r²SCAN+rVV10 predicts that a (101)-oriented surface of tetragonal titanium diantimonide (space group I4/mcm) has an E_vac − E_F of 4.37 eV.
r²SCAN+rVV10 predicts that ZrTi4Be5 (space group P4/mmm) has a mean atomic volume of 13.1 A^3/atom.
r²SCAN+rVV10 predicts that a (112)-oriented surface of tetragonal Sn2PbGe (space group I-42d) has a surface energy of 0.71 J m-2.
G0W0 from r²SCAN (with r²SCAN's spin-orbit coupling added) gives MgSnO3 (space group R3c) a calculated direct bandgap E_g,dir (G0W0 with SOC) of 4.99 eV and a calculated minimum direct gap minus fundamental gap from G0W0 with spin-orbit coupling of 0.12 eV.
HSE06, as a correction to r²SCAN+rVV10 gives a (0001)-oriented surface of rhombohedral Bi2CaSe4 (space group R-3m) an ionisation energy (IE) of the most stable crystal face calculated with HSE06 of 5.92 eV and a HSE06 electron affinity of 4.60 eV.
DFT-r2SCAN predicts that a hydrogen interstitial defect (H(i)) in C40 niobium disilicide has a binding energy of a single interstitial H atom of -0.79 eV, a volume change on inserting one H atom of 2.4 Å3 and a difference in total cell magnetic moment (with minus without one interstitial H atom) of 0.00 μ_B.
DFT-r2SCAN gives a (111)-oriented surface of monoclinic Ti8C3N2 (space group C2/m) an E_vac − E_F of 3.41 eV.
r²SCAN+rVV10 gives a (101)-oriented surface of monoclinic Zn2Ge2SbAs3 (space group C2) a surface energy of 0.83 J m-2.
DFT-HSE06 predicts that Mg3TeO6 (space group R-3) has a calculated E_g (direct) of 5.47 eV.
r²SCAN+D4 predicts that monoclinic W2O3I4 (space group C2/m) has a calculated energy gap of 0.00 eV.
DFT-r2SCAN gives cubic Zr7AlN8 (space group Fm-3m) an enthalpy of formation of -1.78 eV per atom.
DFT-r2SCAN gives Ca5Co3Si4O16 (space group P-1) a mean atomic volume of 12.6 A^3/atom.
DFT-HSE06 gives tetragonal AlZn2AgS4 (space group I-42m) a calculated energy gap of 3.10 eV.
GW (G0W0 from r²SCAN) gives PbMg3Cd8Te12 (space group P1) (start: r²SCAN) a calculated energy gap of 1.70 eV.
G0W0 with spin-orbit coupling predicts that trigonal tungsten sulfide selenide (space group P-3m1) has a calculated energy gap of 1.33 eV. In experiments on WSeS (P3m1), the optical gap is 1.84 eV (film, 1 layer, photoluminescence band centre).
an optimally tuned hybrid with spin-orbit coupling gives orthorhombic CaSrSi (space group Pnma) a calculated energy gap of 0.79 eV.